First-principles data

We ran r²SCAN+D3 on MgF2·5H2O (P-1) and found that its calculated least direct gap is 6.31 eV. When GeIrZr (Pnma) is calculated with r²SCAN, the density is 11.75 g/cm³, the energy above competing phases is -96 meV/atom, the cohesive energy is 6.53 eV/atom and the states at Fermi level is 0.58 per eV per atom. When rock-salt CdTe is calculated with GGA-PBE, the volume is 28.7 Å³ per atom. Experiment gives CdTe (F-43m) a volume of 34.01 Å³/atom (diffraction). We ran r²SCAN on NiAs-type IrSn (no spin) and found that its bulk modulus is 173 GPa.